| formula | symmetry | measured | functional | result |
|---|---|---|---|---|
| Cu4VCl7 | F-43m | - | r²SCAN+U | volumetric mass density 3.29 g/cm3; energy relative to competing phases 36 meV/atom; Fermi-level density of states 0.81 per eV per atom |
| CuTi2Sb3 | P-4m2, No. 115 | volume 22.18 Å³/atom (diffraction) | r2SCAN | mean atomic volume 19.8 Å3/atom |
| CoCuRb2F6 | Cmmm, No. 65 | - | r²SCAN+U | mean atomic volume 14.0 Å3/atom |
| AuRbO2 | Cmcm, No. 63 | - | r2SCAN | magnetic moment per atom 0.00 μB/atom |
| HfK2F6 | P4/mnc, No. 128 | - | r²SCAN+rVV10 | formation enthalpy -3.66 eV atom⁻¹ |
| CeNaCs2I6 | Fm-3m, No. 225 | - | the Hubbard-I limit (on PBEsol, with multiplets scaled to measurement) | valence of the f ion in the Hubbard-I limit 3; energy cost of promoting an electron from the occupied bands into the f states within Hubbard-I 4.6 eV |
| EuSr2SbO6 | R-3, No. 148 | - | r2SCAN | calculated smallest valence-to-conduction band separation at the same k-point 0.63 eV |
| BiYRa2O6 | Fm-3m, No. 225 | - | r²SCANh | mean atomic volume 16.2 Å3/atom |
| TaGaO4 | Pc, No. 7 | - | r²SCAN, harmonic | lowest zone-centre optical mode frequency calculated with r2SCAN (negative if imaginary) 124 cm^-1; highest Γ-point phonon frequency without LO-TO splitting (r2SCAN) 843 cm^-1; ω_min at cell-doubling q-points (r2SCAN, negative if imaginary) 74 cm^-1; r2SCAN imaginary soft-mode frequency (most negative value, 0 if none) 0 cm^-1; ω_max (r2SCAN) 844 cm^-1; mean phonon wavenumber at the r²SCAN level 399 cm^-1 |
| AlCr2V2C3 MAX phase | - | - | r2SCAN | magnetic moment per atom 0.00 μB/atom |
| SnMgN2 | I-42d, No. 122 | - | r2SCAN | mean atomic volume 13.9 Å3/atom |
| TaAgO3 | R-3c, No. 167 | - | DD-r²SCANH with spin-orbit coupling | calculated energy gap 3.66 eV |
| La2O2Se | P-3m1, No. 164 | - | r²SCAN+rVV10 | formation enthalpy -3.44 eV atom⁻¹ |
| MgCu2SiTe4 | P-42m, No. 111 | - | HSEsol | mean atomic volume 27.2 Å3/atom |
| ZrYF7 | P2_1/m, No. 11 | - | r2SCAN | volumetric mass density 3.71 g/cm3; energy relative to competing phases 19 meV/atom; E_coh per atom 6.00 eV atom⁻¹ |
| BaEuSi4 | I-4m2 | - | r2SCAN | formation enthalpy -0.44 eV atom⁻¹ |
| LuPaPt2 | Pmmn | - | r2SCAN | magnetic moment per atom 0.00 μB/atom |
| UBN | Cmcm | - | r2SCAN | shear modulus 145 GPa; Young modulus 348 GPa |
| CrLaO4 | I4_1/amd, No. 141 | - | r²SCAN+U | magnetic moment per atom 0.00 μB/atom |
| NbLiB2H | Pmmn, No. 59 | - | r2SCAN | volumetric mass density 4.25 g/cm3; energy relative to competing phases 200 meV/atom; E_coh per atom 4.99 eV atom⁻¹; Fermi-level density of states 0.17 per eV per atom |
| MnRbO2 | Cmcm, No. 63 | - | r²SCAN+rVV10 | formation enthalpy -1.95 eV atom⁻¹ |
| Mg2MnCo3 | P63/mmc | - | PBE | magnetic moment per atom 0.00 μB/atom |
| CrVO4-type AlPO4 | - | - | PBE | magnetic moment per atom 0.00 μB/atom |
| ZrCu2Tl2S4 | P4_2/mcm, No. 132 | - | HSE06 | calculated smallest valence-to-conduction band separation at the same k-point 2.40 eV |
| SnPbK2Te4 | I-42m, No. 121 | - | r2SCAN | formation enthalpy -0.75 eV atom⁻¹ |
| BaKAs | P6_3/mmc, No. 194 | - | a fit to the RPA's screening (on r²SCAN's bands) | range-separation parameter 1.15 Å⁻¹ |
| Al2Co9Fe6Y2 | R-3m, No. 166 | - | r2SCAN | volumetric mass density 7.20 g/cm3; energy relative to competing phases 126 meV/atom; E_coh per atom 4.67 eV atom⁻¹; Fermi-level density of states 0.59 per eV per atom |
| Al3La | Pm-3m, No. 221 | - | r2SCAN | shear modulus 52 GPa; Young modulus 124 GPa |
| trirutile CoSb2O6 | - | - | a test of r²SCAN+U's magnetic order (no splitting calculated) | HSE06 mean altermagnetic band splitting 0.000 eV |
| GaCsGeO4 | P6_3, No. 173 | - | r²SCAN+rVV10 | incompressibility 67 GPa |
| SCl5PO | P2_1/m, No. 11 | - | r²SCAN+D4 | calculated smallest valence-to-conduction band separation at the same k-point 2.05 eV |
| Be2Cu2Ca3P4 | P-3m1, No. 164 | - | HSE06 | calculated smallest valence-to-conduction band separation at the same k-point 1.44 eV; volumetric mass density 3.34 g/cm3; energy relative to competing phases 35 meV/atom |